Simulation summary

formula  symmetry  system  method  remark  result  measured
B2NSb  Cmm2, orthorhombic  -  rSCAN  doubtful: it includes the strain energy of another functional's geometry  ΔHf 0.61 eV/atom  -
CaAu2ZrSe4  I-4m2, tetragonal  -  LDA  doubtful: it includes the strain energy of another functional's geometry  ΔHf -0.73 eV/atom  -
FeCoPd  I4mm, tetragonal  -  GGA-PBEsol  -  magnetization M 1.60 μ_B/atom  -
ordered Al0.5Ga0.5N  P3m1, trigonal  -  PET-MAD-S 1.6 (machine-learned potential)  -  frequency of the lowest Γ-point optical mode (negative values denote imaginary frequencies) 190.5 cm⁻¹  -
Ga2AlN3  P3m1  -  GGA-PBEsol  -  harmonic mean of the directional hole effective masses 0.603 m0  -
BaPO2I  Cmcm, orthorhombic  -  r2SCAN+D3(BJ)  -  volume per atom 22.6 Å3/atom  -
WSe2  -  two-dimensional structure, with the lattice vectors of WS2  HSE06@PBE  -  conduction band minimum below the vacuum level 3.22 eV  -
ZrTi2N3  P-3m1, trigonal  17% unlike-species pairs, P3m1 ordering  vdW-DF-cx  -  DOS near EF (about ±0.4 eV) 0.376 states/eV per atom; energy relative to the P-3m1 ordering with 33% unlike pairs 1.347 meV atom⁻¹  -
Eu3CeO4  Amm2, orthorhombic  under 15 GPa  r²SCAN  -  density of states at the Fermi energy 0.502 states/eV per atom; spin polarisation in the vicinity of the Fermi level 92.88 %; maximum local spin moment 6.432 Bohr magnetons  -
Ca2CuO2Cl2  I4/mmm  -  LDA  -  a-axis length 3.783 angstrom; length of lattice vector c 14.50 angstrom; mass per unit volume 3.946 g/cm^3; average nearest-neighbor distance ⟨dNN⟩ 2.273 angstrom; shortest Cu–neighbor distance in the first coordination shell 1.892 angstrom; d_max from Cu to its first coordination shell 1.892 angstrom  a = 3.867, c = 15.041 Å (tetragonal K2NiF4-type, 300 K, diffraction)
Bi2Sb2SeTe5  -  sheet, +1.5% uniaxial strain along a shortest lattice vector  PET-MAD-S 1.6 (machine-learned potential)  -  E_strain 1.048 meV atom⁻¹; σ2D (uniaxial, tensile positive) 0.697 N/m  -
InScZnO4  R3m, rhombohedral  -  MACE-MPA-0+D3(BJ) (machine-learned potential)  -  frequency of the lowest Γ-point optical mode (negative values denote imaginary frequencies) 76.86 cm⁻¹  -